DFT results

FeAuPdMn (space group I4̄m2, No. 119) by PBEsol+DMFT => calculated band gap 0.0 eV
SnPt₂S₄Se₂ (space group P3m1, No. 156) by DFT-LDA => calculated band gap 0.4 eV
RuAgF6 (space group P-31c), at 5 GPa by HSE06 hybrid DFT => calculated band gap 2.1 eV
LaSnO2Br (space group I4mm) by HSE06 hybrid DFT => calculated band gap 3.2 eV
CoMn (space group P3m1, No. 156) by DFT (PBEsol) => calculated band gap 0.0 eV
orthorhombic ZnSiN₂ by mBJ => calculated band gap 4.4 eV
Y₂S₂Se (space group C2/m, No. 12) by r2SCAN meta-GGA => calculated band gap 1.8 eV
CaTiP2O8 (space group C2/m) by DFT (PBEsol) => calculated band gap 2.4 eV
BaSc₂B₂O₇ (space group Cmcm, No. 63) by DFT (PBEsol) => calculated band gap 4.7 eV
ZrS₃ (space group Cmcm, No. 63), uniaxial [001] strain of +1.5%, laterally clamped by MN12-SX => calculated band gap 2.1 eV [experimental value: unstrained ZrS3 (ZrSe3 type, P21/m): optical gap 2.2 eV (optical absorption)]
Ni₃ZnO₇ (space group R3̄, No. 148), (0001) in-plane biaxial strain of +2% by HSE06 hybrid DFT => calculated band gap 2.5 eV
W₂Mo₂SeTe₇ (space group P3m1, No. 156), [11̄00] axis strained uniaxially by -1% by r2SCANh => calculated band gap 1.0 eV
KCu₄S₃ (space group P4/mmm, No. 123), (001) in-plane biaxial strain of -1% by DFT-LDA => calculated band gap 0.0 eV [experimental value: unstrained KCu4S3 (P4/mmm): band gap 0 eV (metallic, no gap)]
tetragonal LaVO₄ (space group I4₁/amd, No. 141), (001) in-plane biaxial strain of +0.75% by DFT (PBEsol) => calculated band gap 3.0 eV [experimental value: unstrained LaVO4 (monoclinic monazite, P21/c): band gap 3.5 eV (powder)]
Ba₃WO₆ (space group Fm3̄m, No. 225) by DFT (PBEsol) => calculated band gap 2.7 eV
Pb₂Sn₂S₃Te (space group Cm, No. 8) by OFR2 => calculated band gap 0.2 eV
CsSr2BiO5 (space group Immm), on the lattice of RbSr2BiO5 by HSE06 hybrid DFT => calculated band gap 2.9 eV
HfV₂Se₆ (space group C2/m, No. 12), keeping the HfPt₂Se₆ lattice by optPBE-vdW => calculated band gap 0.0 eV
CoAg₄Cu₅ (space group P3m1, No. 156) by DFT-LDA => calculated band gap 0.0 eV
Zr6CrSb2 (space group P-62m) by optB86b-vdW => calculated band gap 0.0 eV
TiAu₂Ag₆ (space group C2/m, No. 12) by DFT (PBEsol) => calculated band gap 0.0 eV
InSnSe (space group R3̄m, No. 166), keeping the InSnTe lattice by HSE06+D3(BJ) => calculated band gap 0.0 eV
CdRhBr₆ (space group R3̄, No. 148) by vdW-DF-C09 => calculated band gap 0.0 eV
Ir₄SiGe (space group Pmn2₁, No. 31) by HISS => calculated band gap 0.0 eV